First-principles data

Formula & Space group & Case & Theory & Remark & Result & observed \\
\hline
InMnGaF$_6$ & P312, trigonal & - & HSE06 & - & largest spin moment on one atom 4.646 μB & - \\
SrCaFeGeO$_6$ & P4$_2$/mmc, tetragonal & - & HSE06 & - & largest spin moment on one atom 3.669 μB & - \\
CsTmS$_2$ & R$\bar{3}$m, rhombohedral & under biaxial strain of +2% in the (0001) plane & LDA (VWN) & - & largest spin moment on one atom 1.619 μB & - \\
NiMoO4 & Cmcm & spins up-up-down-down & N12 & - & largest spin moment on one atom 1.473 μB; energy relative to the parallel start -13.48 meV per Ni atom & NiMoO4 (C2/m): ordered moment 1.45 μB (for Ni, 1.5 K, neutron powder diffraction) \\
thallium manganese trifluoride (TlMnF$_3$) & Pm$\bar{3}$m, cubic & - & HSE06 & - & largest spin moment on one atom 4.619 μB & ordered moment 4.9 μB (for Mn, neutron powder diffraction) \\
manganese dichloride (MnCl$_2$) & P4/nbm, tetragonal & - & HSE06 & doubtful: differences from other cells or methods may come from unequal k-meshes, smearings or other settings & largest spin moment on one atom 4.698 μB & - \\
CsMnC3N3 & Fm-3m & - & HSE06 & - & largest spin moment on one atom 1.775 μB & - \\
Na2MnSnO4 & P2/m & spins alternating (100) planes & HSE06 & - & largest spin moment on one atom 4.565 μB & - \\